* Co8 Pt1 Rh1 [P4/m]: HSE06 enthalpy of formation -0.3 eV/atom
* Mo1 S2 Se2 V1 [P3m1]: BEEF-vdW enthalpy of formation -0.8 eV/atom
* Sr3SeTe2 [P-3m1]: GLLB-SC directionally averaged hole effective mass (harmonic mean) 0.484 mₑ
* PrIrPt [Imma]: MACE-MPA-0 (machine-learned potential) cell volume per atom 20 Å^3/atom
* Al4 Au1 Ca1 Ge2 [R-3m]: r2SCAN+rVV10+SOC cell volume per atom 20 Å^3/atom
* Al2 Hf1 [P6/mmm]: vdW-DF3-opt2 (remark: without LO-TO splitting) highest optical phonon frequency at Γ 404 cm-1
* Ba1 Sn16 Sr7 [Pm]: r2SCAN enthalpy of formation -0.6 eV/atom
* Au1 K1 Rb1 Sb1 [Ama2]: LDA directionally averaged hole effective mass (harmonic mean) 1.059 mₑ
* CO2 (carbon dioxide) [C222_1]: MS0 calculated E_gap 8.0 eV
* As1 Ga1 In3 N2 Sb1 [Cm]: r2SCAN average bond length from As to its 4 closest atoms 2.587 Å, average bond length from N to its 4 closest atoms 2.192 Å
* AsSBr [P-1]: LDA (remark: doubtful) electron effective mass m* 0.37 mₑ
* WTe2 [R3m]: PBEsol on HSE06 bands + spin-orbit coupling isotropically averaged electron mobility μ_e at 300 K 195.4 cm²/Vs, ab-plane electron mobility μ_e at T = 300 K 210.3 cm²/Vs, μ_e along c at 300 K 165.4 cm²/Vs, direction-averaged hole drift mobility at 300 K 530.1 cm²/Vs, in-plane (ab) hole mobility at 300 K 793.2 cm²/Vs, hole mobility parallel to c at T = 300 K 3.969 cm²/Vs
* B3 Ni1 Pt2 [C2/m]: PET-OMat-S (machine-learned potential) cell volume per atom 11 Å^3/atom
* Ba2AsCl [P4/mmm]: PET-MAD-S 1.6 (machine-learned potential) compression modulus 33 GPa
* delafossite AgAlO2 [R-3m], -2.25% uniaxial strain along [1-100]: r2SCAN cell volume per atom 11 Å^3/atom [lab value: unstrained AgAlO2 (P63/mmc): volume 11.09 Å³/atom (diffraction)]
* Be1 Cd3 Te4 [I-42m]: r2SCAN (remark: without LO-TO splitting) highest optical phonon frequency at Γ 408 cm-1
* Ga1 Mn1 V1 [I4mm], -1.5% uniaxial strain along [001]: LAK cell volume per atom 13 Å^3/atom
* Nb1 O4 Sr2 [I4/mmm], +2% uniaxial strain along [110], other dimensions held: HSE06 calculated E_gap 0.0 eV
* alpha-lithia: HSE06 calculated E_gap 6.7 eV [lab value: optical gap 6.6 eV (optical absorption)]
* AgAu2Cu9 [P-3m1]: r2SCAN (remark: without LO-TO splitting) highest optical phonon frequency at Γ 224 cm-1
* La3PS2 [Immm]: r2SCAN Debye temperature derived from elastic moduli 325.0 K
* Al4 Sb5 Sc1 [I-4]: r2SCAN+SOC calculated minimum direct band gap 1.617 eV
* Ba2 La1 O6 Ru1 [R-3], +2% uniaxial strain along [0001], other dimensions held: HSE06 (remark: not the ground state) largest on-site spin moment 1.899 Bohr magnetons, energy difference ΔE with respect to the unstrained lattice 3.256 meV per atom, stress along the uniaxial loading direction (positive for tension) 3.227 GPa [lab value: unstrained Ba2 La1 O6 Ru1 (P-1): ordered moment 1.96 μB (powder, for Ru, neutron diffraction)]
* Na2 Si1 Te4 Zn1 [I-4]: PET-OMat-S (machine-learned potential) G_H 8.09 GPa, E_VRH 21.61 GPa, second-order elastic constant C11 45.51 GPa, second-order elastic constant C12 15.83 GPa, second-order elastic constant C13 18.96 GPa, second-order elastic constant C33 19.75 GPa